Simulation summary

At the MS-PBEl level, a (101̄0) slab of Sc₂C (space group P3̄m1) (14.2 Å thick film) shows a D(E) averaged from about 0.2 eV below to about 0.2 eV above E_F of 0.852 states/eV per atom.

At the PBEsol level, InCdRbI₄Br₂ (space group C2) shows an average ε_∞ of 3.881 and a directionally averaged long-wavelength refractive index of 1.970.

According to r2SCAN, a neutral selenium monovacancy (next to 4 Ni) in Ni₅AuSe₈ (space group F4̄3m) (28-atom cell, chemical potentials of the pure elements) has an E_form of 1.73 eV.

At the PBEsol level, Zn2HfSnO6 (space group P21/c) shows a conduction-band effective mass of 0.27 m_e.

At the WC level, Co₂C (space group Pnnm) shows a D(E) averaged from about 0.4 eV below to about 0.4 eV above E_F of 1.041 states/eV per atom.

At the HSE06 level, a (0 1 0) slab of SnPbSSe (space group P2₁/m) (4.2 Å thick film) shows an avg. NN distance r_NN of 2.674 angstrom, a film thickness (nucleus to nucleus) of 2.083 angstrom and a separation of the closest pair of atoms of 2.606 angstrom.

At the r2SCAN level, a (1 0 0) slab of CoZrSi (space group P4/nmm) (13.0 Å thick film) shows a D(E) averaged from about 0.2 eV below to about 0.2 eV above E_F of 0.650 states/eV per atom.

At the PBEsol level, a (1 0 0) slab of PtPdGe (space group I4̄m2) (9.9 Å thick film) shows a D(E) averaged from about 0.2 eV below to about 0.2 eV above E_F of 0.448 states/eV per atom.

At the EAM (force field) level, Fe4Co4Pt (space group Imm2) shows a K_0 of 160 GPa.

According to mBEEF, a (0 0 1) slab of CuSrGe (space group P2₁3) (12.9 Å thick film) has a computed band gap of 0.00 eV.

According to r2SCAN, Pt substituting for Rh in Hf3Rh2In3 (space group P-62m) (1 in 6) (remark: doubtful) has a D(E) averaged from about 0.4 eV below to about 0.4 eV above E_F of 0.435 states/eV per atom.

According to MS2, CdLiCsTe₂ (space group I4̄m2) has a conduction-band effective mass of 0.21 m_e.

At the r2SCAN level, a neutral nitrogen interstitial in 211 MAX phase AlV₂C (32-atom simulation cell) shows a D(E) averaged from about 0.4 eV below to about 0.4 eV above E_F of 0.536 states/eV per atom.

According to HSE06, tungsten on the molybdenum site in RhMoZr₂ (space group P4/mmm) (1 out of 8) has a D(E) averaged from about 0.4 eV below to about 0.4 eV above E_F of 0.629 states/eV per atom.

At the r2SCAN level, a (1 0 0) slab of Hg₂BeTe₃ (space group Cmc2₁) (13.1 Å thick film) shows a computed minimum direct energy gap of 1.402 eV.

According to r²SCAN+rVV10, a sheet of SnPS3 (space group R-3) (1 layer) has a VBM depth below vacuum of 5.95 eV.

According to PBEsol, ordered Mg₀.₂Cd₀.₄Hg₀.₄S (space group Imm2) has a directionally averaged hole effective mass (harmonic mean) of 0.255 m_e, a Hill-averaged shear modulus G_H of 16.90 GPa, a Hill-averaged Young's modulus of 46.34 GPa, a ν_H of 0.371 and a longitudinal sound speed in the polycrystalline material of 3.876 km/s.

At the PBEsol level, the (110) surface of TiFe2Rh (space group F-43m) (4.2 Å film) (remark: doubtful) shows a γ_surf of 2.38 J m-2.

According to r2SCAN, NbCuSe₃ (space group R3̄) has a D(E) averaged from about 0.4 eV below to about 0.4 eV above E_F of 0.392 states/eV per atom.

At the HISS+SOC level, the (11-20) surface of MgPb3S2Se2 (space group R3m) (8.2 Å film) shows a VBM depth below vacuum of 5.48 eV.

According to PBEsol, a (1 0 1) slab of Cr₃B₂ (space group P4/mbm) (7.6 Å thick film) has an avg. NN distance r_NN of 1.985 angstrom, a film thickness (nucleus to nucleus) of 6.811 angstrom and a separation of the closest pair of atoms of 1.741 angstrom.

Measurements on ZrB2 (P6/mmm) find a = 3.167, c = 3.531 Å (AlB2-type hexagonal (C32), ceramic, X-ray diffraction). At the r2SCAN level, AlB2-type ZrB₂ (space group P6/mmm) shows a unit-cell parameter a of 3.168 angstrom and a c of 3.552 angstrom.

According to PBEsol+U, the (0001) surface of AmCl3 (space group P63/m) (8.2 Å film) has a magnetization M of 1.50 μ_B/atom.

At the r²SCAN+D3(BJ) level, a (1 0 0) slab of Y₄SiAs₂Se (space group I4̄m2) (14.3 Å thick film) shows a D(E) averaged from about 0.2 eV below to about 0.2 eV above E_F of 0.115 states/eV per atom.

According to DD-r²SCANH, a neutral phosphorus monovacancy (site 1 of 2) in ordered AlP₀.₆As₀.₄ (space group C2) (30-atom simulation cell) (remark: doubtful) has a computed largest E_g near the Fermi energy of 1.041 eV.

At the optB88-vdW level, antimony on the tellurium site in Y₄GeBi₂Te (space group P2/m) (1 out of 4) shows a D(E) averaged from about 0.4 eV below to about 0.4 eV above E_F of 0.247 states/eV per atom.

At the r2SCAN level, a (0 1 0) slab of Al₆MoNb (space group C2/m) (5.8 Å thick film) shows a magnetization M of 0.00 μ_B/atom.

At the HSE06 level, lithium on the gold site in SnAuCu (space group I4/mmm) (1 out of 10) shows a D(E) averaged from about 0.4 eV below to about 0.4 eV above E_F of 0.253 states/eV per atom.

At the r²SCAN+D3(BJ) level, a free-standing 2D crystal of ordered PtSe₁.₅Te₀.₅ (space group P2₁/m) (3-layer) shows an avg. NN distance r_NN of 2.538 angstrom, a distance between the outermost atomic planes of 29.60 angstrom and an average layer-to-layer distance of 10.63 angstrom.

At the r²SCAN+D3(BJ) level, a free-standing 2D crystal of PdPtTe₃Se (space group P3m1) (1L) (remark: doubtful) shows a WF of 5.29 eV.

At the PBEsol level, In₃AlSc₂N₆ (space group P31m) shows an average ε_∞ of 6.659 and a directionally averaged long-wavelength refractive index of 2.580.

According to HSE06, a (1 0 0) slab of CaLiAs (space group P4/nmm) (10.5 Å thick film) has an E_vac − E_CBM of 1.84 eV.